Computed values

At the r²SCAN+D3(BJ)-ATM level, In3CuP2S2 (space group P-4m2, #115) shows a calculated smallest direct gap of 0.337 eV.
According to HSE06 hybrid DFT, Zn3CdMgSe5 (space group R3m, #160) has a calculated smallest direct gap of 2.119 eV.
At the DSH level, KAuO2 (space group Cmcm) (-0.75% biaxial strain in the (001) plane) shows a calculated smallest direct gap of 5.732 eV.
At the DD-r²SCANH level, Al2GaInP4 (space group P-42m, #111) shows a calculated smallest direct gap of 2.440 eV.
At the HSE06 hybrid DFT level, Al2Ca3O6 (space group I4/mmm, #139) (6 GPa) shows a calculated smallest direct gap of 4.409 eV.
According to HSE06 hybrid DFT, AlAuS2 (space group R-3m, #166) has a calculated smallest direct gap of 3.041 eV.
Measurements on BP (F-43m) find a smallest direct gap of 4.25 eV (film, photo- and electroreflectance). According to r²SCAN0, wurtzite BP (biaxially strained by +1.5% in the (10-10) plane) has a calculated smallest direct gap of 4.324 eV, an energy relative to the unstrained cell of 7.354 meV/atom and a mean in-plane stress, positive in tension of 6.957 GPa.
At the HSE06 hybrid DFT level, MgSc2SnN4 (space group I-42m) shows a calculated smallest direct gap of 3.697 eV.
At the HSE06 hybrid DFT level, YLiS2 (space group P2/m) shows a calculated smallest direct gap of 3.341 eV.
According to r2SCAN meta-GGA, Cs2TiBr6 (space group Fm-3m) (on the lattice of Cs2ZrBr6) has a calculated smallest direct gap of 1.898 eV.
According to r²SCAN50, CdSiN2 (space group I-42d, #122) has a calculated smallest direct gap of 6.567 eV.
According to HSE06 hybrid DFT, Cs2AgBr (space group R3m) has a calculated smallest direct gap of 2.278 eV.
According to HSE06 hybrid DFT, HgAg2Br2I2 (space group P1, #1) (biaxially strained by +0.75% in the (010) plane) has a calculated smallest direct gap of 2.295 eV.
At the HSE06 hybrid DFT level, Ba2SrMoO6 (space group Fm-3m) shows a calculated smallest direct gap of 3.577 eV.
According to PBE0+SOC, Al4InNAs4 (space group Imm2, #44) has a calculated smallest direct gap of 1.904 eV.
According to DD-r²SCANH, ordered Sc0.25Al0.75N (space group Amm2, #38) (uniaxially strained by -1.6% along [010]) has a calculated smallest direct gap of 5.003 eV.
At the HSE06+D3(BJ) level, PtTi2S3Se3 (space group P3m1, #156) shows a calculated smallest direct gap of 0.584 eV, a shear modulus (Hill average) of 36.00 GPa, a Young's modulus (Hill average) of 87.68 GPa, an elastic constant C11 of 157.4 GPa, an elastic constant C12 of 39.88 GPa and an elastic constant C13 of 21.85 GPa.
At the r2SCAN meta-GGA level, NS (space group P2_1/c, #14) (3 GPa) (remark: doubtful: a label or description may not fit the structure that was computed) shows a calculated smallest direct gap of 2.627 eV.
At the mBJ level, SnSi2Ge3 (space group I-4m2) (-1% uniaxial strain along [001]) shows a calculated smallest direct gap of 0.713 eV.
At the HSE12s level, KRbCs2F4 (space group P2/m, #10) (at the lattice parameters of Cs2RbTlF4) shows a calculated smallest direct gap of 7.798 eV.
In experiments on BaAl2O4 (P63), the optical gap is 6.5 eV (roughly, at 10 K, by ultraviolet excitation spectroscopy, on a powder). According to optB88-vdW, BaAl2O4 (space group C2) (-3.6% uniaxial strain along [001], other dimensions held) has a calculated smallest direct gap of 4.610 eV.
At the PBE0 level, AlGa2ScN4 (space group P-42m, #111) (biaxially strained by -2.4% in the (100) plane) shows a calculated smallest direct gap of 4.894 eV.
At the LDA (VWN) level, ordered TlI0.5Cl0.5 (space group Amm2, #38) (biaxially strained by -0.5% in the (001) plane) shows a calculated smallest direct gap of 1.567 eV.
At the r2SCAN meta-GGA level, AgBC4N4 (space group P-43m, #215) (uniaxially strained by -1% along [001]) shows a calculated smallest direct gap of 4.694 eV.
At the QSGW level, Mg4NaSb3 (space group P4/mmm, #123) (2 GPa) shows a calculated smallest direct gap of 1.294 eV.
At the M05-2X level, TeS2 (space group C2, #5) (+4.5% shear deformation between [001] and [010]) shows a calculated smallest direct gap of 4.833 eV.
Experimentally, SiC (3C, F-43m) has a smallest direct gap of 6.0 eV (298 K). At the B1WC level, SiC (space group P4_2/mnm, #136) shows a calculated smallest direct gap of 3.875 eV.
According to r²SCAN+D3(BJ), InGaRbCsO4 (space group P2/m, #10) has a calculated smallest direct gap of 2.957 eV.
According to r²SCANh, Lu2Sr3O5Te (space group P4/mmm, #123) (at the lattice parameters of Sr3Sc2O5Te) has a calculated smallest direct gap of 3.341 eV and a median energy of the optical transitions of 7.868 eV.
According to DFT-LDA, Cd2GeS4 (space group I-4, #82) (at the lattice parameters of Cd2GeSe4) has a calculated smallest direct gap of 1.451 eV.
According to r2SCAN meta-GGA, ordered Hg0.4Cd0.6S (space group R3m, #160) (at the lattice parameters of Hg2Zn3S5) has a calculated smallest direct gap of 0.917 eV.
At the r²SCAN+SOC level, Al6GaInN8 (space group P3m1, #156) shows a calculated smallest direct gap of 1.548 eV.